Computed values

| formula | symmetry | system | functional | remark | result | measured |
|---|---|---|---|---|---|---|
| magnesium germanium nitride | R3m, rhombohedral | -0.75% biaxial strain in the (0001) plane | DFT (r2SCAN) | - | volume 11.8 Å³/atom | - |
| InAl2As2Sb | P3m1, trigonal | - | DFT (LDA) | - | shear modulus (Hill average) 31.08 GPa; Young's modulus (Hill average) 79.56 GPa; elastic constant C11 104.0 GPa; elastic constant C12 38.61 GPa; elastic constant C13 33.91 GPa; elastic constant C33 122.1 GPa | - |
| L12-ordered Au3Cu | - | +1% uniaxial strain along [001] | PET-OMAD-S (machine-learned potential) | - | energy relative to the unstrained cell 0.353 meV/atom; uniaxial stress, positive in tension 0.723 GPa | - |
| NbSeTe | P3m1, trigonal | -3.6% biaxial strain in the (0001) plane, other dimensions held | DFT (LDA) | doubtful: it includes the strain energy of another functional's geometry | energy relative to the unstrained cell 24.98 meV/atom | - |
| titanium mononitride | - | +0.75% biaxial strain in the (001) plane | GFN1-xTB (tight binding) | - | energy relative to the unstrained cell 1.392 meV/atom; mean in-plane stress, positive in tension 2.832 GPa | - |
| β-pearl ash | - | +1% uniaxial strain along [010] | DFT (r2SCAN) | - | volume 15.5 Å³/atom | unstrained K2CO3 (P21/c): volume = 15.66 Å³/atom (diffraction) |
| B4N3P | P-43m, cubic | - | DFT (r2SCAN) | - | hole mass (harmonic mean over directions) 0.410 m_e; shear modulus (Hill average) 274.9 GPa; Young's modulus (Hill average) 627.1 GPa; elastic constant C11 597.7 GPa; elastic constant C12 137.0 GPa | - |
| RuNi | P4/mmm | -1.5% uniaxial strain along [100] | DFT-PBEsol | without LO-TO splitting | highest zone-center phonon 244 cm-1 | - |
| SrCaZr2O6 | Cmmm, orthorhombic | on the lattice of BaCaZr2O6 | DFT-PBEsol | - | electron effective mass 0.53 m_e | - |
| LuAl3O6 | R3, rhombohedral | - | SevenNet-0 (machine-learned potential) | - | bulk modulus 190 GPa | - |
| LiSrTiH6 | F-43m, cubic | -2% uniaxial strain along [111] | hybrid DFT (HSE06) | - | magnetic moment 0.11 μB/atom | - |
| NaSr2OsS6 | Fm-3m, cubic | at 1.5 GPa | DFT-PBEsol | - | volume 21.5 Å³/atom | - |
| HfTi3Se8 | P-43m, cubic | - | DFT-PBEsol | - | volume 21.1 Å³/atom | - |
| Zn2InAl3O8 | R-3m | at 12 GPa | DFT-PBEsol | - | hole mass (harmonic mean over directions) 1.739 m_e | - |
| Na2Ag3Cl5 | C2/m, monoclinic | -2% biaxial strain in the (100) plane | DFT-PBEsol | - | volume 20.5 Å³/atom | - |
| AlH2F | P4/mmm | - | DFT-PBE | - | density 1.874 g/cm³; mean distance to the nearest neighbour 1.735 Å; lattice constant a 3.399 Å; lattice constant c 3.682 Å; mean distance from the Al site to its 4 nearest neighbours 1.699 Å | - |
| HfNbSiGe | Pmm2 | on the lattice of HfVSiGe | DFT-PBE | - | calculated band gap 0.00 eV | - |
| MgCdSn2O6 | R3, rhombohedral | at 2.5 GPa | DFT-PBEsol | - | change in volume -1.706 % | - |
| CdZnS2 | P-4m2 | -1% biaxial strain in the (110) plane | GW (G0W0 from PBE) | - | calculated band gap 2.20 eV | - |
| Cu4Cl3Br | P4/mmm, tetragonal | - | SevenNet-0 (machine-learned potential) | - | formation energy -0.03 eV/atom | - |
| Pb2TiSnO6 | Pmm2, orthorhombic | at 8 GPa | MACE-MPA-0 (machine-learned potential) | - | volume 12.9 Å³/atom | - |
| w-BN | P63mc | +2% uniaxial strain along [0001], other dimensions held | DFT-PBEsol | - | static dielectric constant 7.0 | unstrained BN (cubic): static permittivity = 7.1 (polycrystal, 298 K, hot-pressed compact of crystallites, infrared reflectivity oscillator analysis) |
| gamma-brass (Cu5Zn8) | - | - | DFT-PBE | doubtful | density of states within about 0.4 eV of the Fermi level 0.204 states/eV per atom | - |
| AlCu | P4/nmm, tetragonal | - | EAM (force field) | - | volume 13.8 Å³/atom | AlCu (C2/m): volume = 14.03 Å³/atom (diffraction) |
| Hf2Zr3CN4 | R-3m, rhombohedral | -0.5% biaxial strain in the (0001) plane | DFT-PBEsol | - | volume 11.7 Å³/atom | - |
| TaWC2 | Fd-3m, cubic | - | PW91 | doubtful | density of states within about 0.4 eV of the Fermi level 0.405 states/eV per atom | - |
| BeGa2O4 | P2_1/m, monoclinic | - | PET-OMat-S+D3(BJ) (machine-learned potential) | - | lowest optical phonon at the zone centre (negative if imaginary) 76.07 cm⁻¹ | - |
| ZrNb5CN5 | P3m1, trigonal | at 8 GPa | WC | - | density of states within about 0.4 eV of the Fermi level 0.409 states/eV per atom | - |
| Si2GeSn | P-4m2, tetragonal | +1% biaxial strain in the (001) plane | revPBE | - | volume 26.0 Å³/atom | - |
| Mn2CoNi | P4/mmm, tetragonal | +3.6% shear strain between [100] and [001] | DFT-PBEsol | - | magnetic moment 2.16 μB/atom | - |
| PdAuSn8 | C222 | +1% biaxial strain in the (001) plane | DFT-PBEsol | - | longest distance from Pd to its first shell of neighbours 2.802 Å; strain normal to the (001) plane -0.877 % | - |
| CoCu | P-6m2 | - | SevenNet-0 (machine-learned potential) | - | formation energy 0.14 eV/atom | - |